First-principles data

Calculations on chalcostibite CuSbS₂ with GW (G0W0@PBE) yield a theoretical smallest direct gap of 1.278 eV and a median energy of the optical transitions of 3.580 eV. Measurements on it find a smallest direct gap of 1.41 eV (orthorhombic chalcostibite, powder, UV-VIS-NIR diffuse reflectance).

With DFT-HSE06, we obtain for cubic perovskite KNbO₃ (-1% uniaxial strain along [001]) a theoretical smallest direct gap of 3.564 eV, a median energy of the optical transitions of 7.350 eV, an energy relative to the unstrained cell of 1.767 meV/atom and a uniaxial stress, positive in tension of -4.286 GPa.

With HSE06+D3(BJ), we obtain for C₇H₅Br₂NO₂ in P1̄ a theoretical band gap of 3.68 eV.

With HISS, we obtain for In₂BiTe in P4/mmm a theoretical band gap of 0.00 eV.